Calculations on CrPt3 (I4/mmm) (spins up-up-down-down) with GGA-PBEsol yield a mean distance to the nearest neighbour of 2.717 Å. Calculations on cubic VNbFe₄ (F4̄3m, no. 216) (fixed VReFe₄ cell) with LDA (VWN) (remark: doubtful) yield a net magnetic moment of 0.40 μB/atom. Calculations on tetragonal CO₂ (carbon dioxide) (P4₂/mnm, no. 136) (at 4 GPa) with r2SCAN+D3(BJ) (remark: without LO-TO splitting) yield a highest zone-center phonon frequency of 2380 cm-1. As measured, CO2 (alpha-CO2 (cubic), Pa-3) has a highest zone-centre phonon of 2344 cm⁻¹ (film, 65 K, infrared transmission spectroscopy). Calculations on monoclinic TiRuO₄ (C2/m, no. 12) with GGA-PBEsol yield a density of states within about 0.4 eV of the Fermi level of 0.503 states/eV per atom, a spin polarisation near the Fermi level of -45.19 % and a largest spin moment on one atom of 0.948 μB. Calculations on TiGeO4 (I-4) with vdW-DF2 yield a formation energy of -2.49 eV/atom. Calculations on monoclinic MgSbS₂I (C2/m, no. 12) with r²SCAN (remark: doubtful) yield a mean electron effective mass of 0.42 m_e. Calculations on Ga4AlAsN6 (R3) with r²SCAN yield a hole mass (harmonic mean over directions) of 1.417 m_e. Calculations on Sn3Sb (I-42d) with GGA-PBEsol yield a bulk modulus of 57 GPa. With AM05, we obtain for cubic In₄Sn₄SbP₃ (P4̄3m, no. 215) a volume of 27.7 Å³/atom. Calculations on trigonal La₂STeH₂ (P3̄m1, no. 164) with LDA yield a volume of 19.1 Å³/atom. Calculations on Na2NbVS4 (P-6m2) with LDA yield a formation energy of -1.48 eV/atom. Calculations on tetragonal V₃Pd₂Pt (P4/mmm, no. 123) with MACE-MPA-0 (machine-learned potential) yield a formation energy of -0.31 eV/atom.